First-principles data

- Mg₃AsP (P3m1), 1/1 SL: DFT-PBEsol static relative permittivity 22.2
- Al₂Ga₂P₃N (Amm2), 1/1 SL: GFN1-xTB (tight binding) V/N 19.7 A^3/atom
- SiGeO4 (F-43m), 1 + 1 superlattice: DFT (LDA) V/N 18.8 A^3/atom
- MnFeW2Si4 (Pmm2), 1 + 1 superlattice: DFT-PBE net magnetic moment μ 0.24 Bohr magnetons per atom
- Ga₂PAs (Cm): DFT-PBEsol harmonic mean of the directional hole effective masses 0.176 m_e
- GeSb₂Te₄, atomically thin sheet: rev-vdW-DF2 (remark: doubtful) electron affinity (EA) 4.38 eV
- PdPtGeSi (P2₁), 2/2 SL: DFT-PBE crystal density 10.44 g cm⁻³, average nearest-neighbor distance 2.484 Å, cell parameter a 5.772 Å, unit cell dimension b 6.152 Å, c-axis length 7.204 Å, cell angle beta (conventional cell) 90.10 °
- otavite (CdCO₃) (R3̄c): HSE06@PBE calculated Eg 4.67 eV
- Li₂Al₂P₂IBr (P3m1), 1/1 SL: MACE-MPA-0 (machine-learned potential) V/N 26.3 A^3/atom
- GaAlP2 (P3m1): DFT-PBE conduction-band effective mass 0.29 m_e
- Fe2SbSe (P-6m2): DFT (LDA) (remark: doubtful: it includes the strain energy of another functional's geometry) heat of formation -0.05 eV/atom
- Ga₃AlN₂P₂ (Cm): DFT (LDA) (remark: doubtful: it includes the strain energy of another functional's geometry) heat of formation -0.49 eV/atom
- CdNiO₂ (P3m1): rSCAN near-Fermi-level density of states (DOS, window half-width ≈ 0.4 eV) 0.340 states/eV per atom, degree of spin polarisation around EF -91.47 %, largest atomic spin magnetic moment 1.614 μ_B
- ZnCdSeTe (P4̄m2), 4/4 SL: PBE+D3(BJ) (remark: doubtful: the cell isn't fully relaxed) conduction-band effective mass 0.06 m_e
- CuPd (P4/nmm), 2/2 SL: DFT-PBE crystal density 10.31 g cm⁻³, average nearest-neighbor distance 2.578 Å, cell parameter a 2.761 Å, c-axis length 7.176 Å, mean separation ⟨d⟩ between palladium and its 12 closest neighbors 2.741 Å, mean separation ⟨d⟩ between copper and its 12 closest neighbors 2.639 Å
- Ag: DFT-PBE V/N 17.8 A^3/atom; vs experimental value: volume 16.87 Å³/atom (diffraction)
- ThCr2Si2-type SrCo₂P₂: DFT-PBE heat of formation -0.85 eV/atom
- Bi₂Te₂Se, atomically thin sheet, parallel bilayer, Te-on-Se stacking: PBE+D3(BJ) electron affinity (EA) 4.57 eV
- MoReS₂Se₂ (Cm): PBE+D3(BJ) V/N 18.1 A^3/atom
- PbGePAs (Cm): PET-OMat-S (machine-learned potential) Voigt–Reuss–Hill shear modulus 18.32 GPa, Young's modulus E in the Hill approximation 48.55 GPa, highest Γ-point phonon frequency of the simulation cell 259.5 cm^-1, Voigt-Reuss-Hill Poisson ratio ν_VRH 0.325, polycrystalline P-wave velocity 3.193 km s⁻¹, polycrystalline transverse sound velocity 1.626 km s⁻¹
- HfSn₃Se₄S₄ (Cm), 2/2 SL: r2SCAN+rVV10 (remark: doubtful) near-Fermi-level density of states (DOS, window half-width ≈ 0.4 eV) 0.084 states/eV per atom
- TiS₂, atomically thin sheet: PBE+D3(BJ) vacuum work function 5.72 eV
- CoNiGeSi (Pm), 1/1 SL: PET-OMat-S (machine-learned potential) V/N 12.7 A^3/atom
- WZ AlAs: PET-OMat-S (machine-learned potential) heat of formation -0.48 eV/atom; vs experimental value: AlAs (F-43m): formation enthalpy -27.8 kcal/mol (298 K)